Computed values

compound	space group	system	functional	result	experiment
LaRu<sub>2</sub>Ga<sub>3</sub>	No. 191	-	DFT (PBE)	magnetic moment per atom 0.00 μB per atom	-
Co<sub>3</sub>Be<sub>2</sub>P	No. 164	-	DFT (PBE)	density 6.84 g/cc; formation energy ΔE<sub>cp</sub> relative to the most competing phases -72 meV atom⁻¹; cohesive energy 4.83 eV atom⁻¹; DOS(E<sub>F</sub>) 0.42 per eV per atom	-
RbSbTe<sub>2</sub>	No. 166	-	r2SCAN+rVV10, averaged at 300 K	⟨m<sub>h</sub>*⟩ 0.95 m₀	-
Ba<sub>2</sub>LuWO<sub>6</sub>	No. 225	-	DFT (r2SCAN)	maximum magnetic moment on an individual atom 0.41 μB; μ_0M_s 0.08 T; FM stabilisation energy against the most favourable competing order 3 meV per magnetic atom	-
Li2NiF4	Imma	-	DFT (r2SCAN)	maximum magnetic moment on an individual atom 1.71 μB; μ_0M_s 0.00 T; FM stabilisation energy against the most favourable competing order -1 meV per magnetic atom	-
NaU2O2Br6	Immm	-	r2SCAN+rVV10	theoretical bandgap energy 0.48 eV	-
CaPd2Be2C	I4/mmm	-	the learned potential PET-MAD, at its own relaxed structure and not DFT's	MLFF-relaxed volume 14.40 Å3/atom; formation energy of the structure optimised solely with a machine-learnt potential -0.238 eV atom⁻¹; energy relative to competing phases after MLIP-only relaxation 261 meV atom⁻¹	-
Sr2CrWO6	C2/m	-	r2SCAN+U	magnetic moment per atom 0.00 μB per atom	-
LiFeF<sub>4</sub>	No. 5	-	DFT (r2SCAN)	E<sub>f</sub> -2.79 eV atom⁻¹	-
Cs<sub>2</sub>KBiBr<sub>6</sub>	No. 164	-	DFT (r2SCAN)	high-frequency dielectric constant ε<sub>∞</sub> (r2SCAN) 3.00	-
Tl<sub>2</sub>CuAu<sub>3</sub>Se<sub>3</sub>	No. 13	-	hybrid DFT (HSE06)	theoretical E<sub>g</sub> (direct) 1.53 eV	-
Ra<sub>2</sub>TiTaO<sub>6</sub>	No. 225	-	hybrid DFT (HSE06)	atomic volume 14.0 Å3/atom	-
HfI3	P63/mcm	-	r2SCAN+rVV10	density 6.26 g/cc; formation energy ΔE<sub>cp</sub> relative to the most competing phases -39 meV atom⁻¹; cohesive energy 3.76 eV atom⁻¹; DOS(E<sub>F</sub>) 0.33 per eV per atom	-
FeCl<sub>3</sub> (iron trichloride)	No. 44	-	HSE06+D3	atomic volume 26.6 Å3/atom	FeCl3 (R-3): volume = 23.12 Å³/atom (diffraction)
Fe<sub>3</sub>(PO<sub>4</sub>)<sub>2</sub>F<sub>2</sub>	No. 5	-	r2SCAN+U	theoretical E<sub>g</sub> (direct) 0.14 eV	-
Ba<sub>2</sub>Si<sub>2</sub>O<sub>5</sub>Cl<sub>2</sub>	No. 155	gap: HSE06	the Bethe-Salpeter equation (on r2SCAN's bands, from HSE06's gap)	optical gap (first bright exciton, based on the HSE06 fundamental gap) 5.49 eV	-
alpha-tellurium(IV) oxide	No. 92	-	r2SCAN+D4	magnetic moment per atom 0.00 μB per atom	-
CaPt6B3	P-3m1	-	DFT (r2SCAN)	atomic volume 15.7 Å3/atom	-
K<sub>4</sub>ZnFe<sub>2</sub>GeO<sub>8</sub>	No. 1	-	DFT (r2SCAN)	density 3.60 g/cc; formation energy ΔE<sub>cp</sub> relative to the most competing phases 15 meV atom⁻¹; cohesive energy 4.38 eV atom⁻¹	-
YRhAl	No. 62	-	DFT (PBE)	density 6.27 g/cc; formation energy ΔE<sub>cp</sub> relative to the most competing phases -78 meV atom⁻¹; cohesive energy 5.36 eV atom⁻¹; DOS(E<sub>F</sub>) 0.61 per eV per atom	-
LaCo2As2	I4/mmm	no spin	DFT (r2SCAN)	density 7.74 g/cc; cohesive energy 4.53 eV atom⁻¹; DOS(E<sub>F</sub>) 0.93 per eV per atom	-
RbBr<sub>3</sub> (rubidium tribromide)	No. 166	-	hybrid DFT (HSE06)	theoretical bandgap energy 3.19 eV	-
CrSeI	No. 109	-	DFT (r2SCAN)	magnetic moment per atom 1.00 μB per atom	-
TiNb<sub>3</sub>	No. 225	-	DFT (PBE)	magnetic moment per atom 0.00 μB per atom	-